Calculated properties

[sX-LDA] lithium orthovanadate in No. 13, uniaxial strain ε = -3% along [010]: theoretical smallest direct gap = 3.918 eV [measured: unstrained Li3VO4 (Pmn21): optical gap = 3.87 eV (single crystal, UV-visible transmission edge)]
[r2SCAN] zinc sulfide in No. 186, P = 7.5 GPa: volume = 18.1 Å³ per atom [measured: ZnS (16-layer polytype, P63mc) at ambient pressure: volume = 19.78 Å³/atom (diffraction)]
[HSE06] AuBr6Ta in No. 148, P = 8 GPa: theoretical band gap = 1.45 eV
[evGW@r²SCAN] KCdCl2Br in P4/mmm: theoretical smallest direct gap = 5.235 eV
[vdW-DF-cx] In2Sn in No. 225, in the In2Ge lattice: mean Fermi velocity = 9.596 10⁵ m/s
[PET-OMat-S (machine-learned potential)] ZrSn2 in I41/amd: bulk modulus = 76 GPa
[PET-OMAD-S (machine-learned potential)] Au7CuPd in No. 162: volume = 16.1 Å³ per atom
[HSE06] CdCu2S2Se2Sn in No. 7: energy relative to the Fmm2 order = -2.431 meV/atom
[PBEsol] AgAu3In5 in No. 119: energy of formation = -0.19 eV per atom
[M06-2X] Al5As4In2P3 in No. 160, P = 4 GPa: theoretical smallest direct gap = 4.352 eV
[mBJ] silica in No. 40, P = 8 GPa: mean electron mass = 0.60 electron masses [measured: SiO2 (amorphous): electron mass = 0.5 m_e (film, tunnelling effective mass, thermally grown thin oxide, Fowler-Nordheim tunnelling)]
[EAM (force field)] Fe5Co5PtNi in Imm2, -1% biaxial strain in the (001) plane: energy relative to the unstrained cell = 1.011 meV/atom, mean in-plane stress, positive in tension = -1.410 GPa
[HSE06] Ag2Pd3 in No. 123, +2% biaxial strain parallel to (001): theoretical band gap = 0.00 eV
[HSE06] Cd7S2Se2Te3 in R3m, on the lattice of Hg7S2Se2Te3: theoretical band gap = 0.86 eV
[PBEsol] CuY2Zn2 in No. 12, in the La2Zn2Cu lattice: bulk modulus = 44 GPa
[r2SCAN] Ta2Co in I4/mcm, +3% uniaxial strain along [110], other dimensions held: energy relative to the unstrained cell = 13.58 meV/atom, uniaxial stress, positive in tension = 9.238 GPa